| compound | space group | method | volume [Å³/atom] | measured |
|---|---|---|---|---|
| trigonal MnRuCo<sub>2</sub>Si<sub>2</sub> (manganese ruthenium cobalt silicide) | P-3m1, No. 164 | PET-OMat-S (machine-learned potential) | 11.7 | - |
| tetragonal Mg<sub>2</sub>CdZnO<sub>4</sub> (magnesium cadmium zinc oxide) | P4/mmm, No. 123 | GGA-PBE | 11.2 | - |
| trigonal InGaSb<sub>2</sub> (indium gallium antimonide) | P3m1, No. 156 | PET-MAD-S 1.6 (machine-learned potential) | 32.0 | - |
| Cu2ZnSnS4 | I-42m | GGA-PBEsol | 19.5 | Cu2ZnSnS4 (I-4): volume 20.02 Å³/atom (293 K, diffraction) |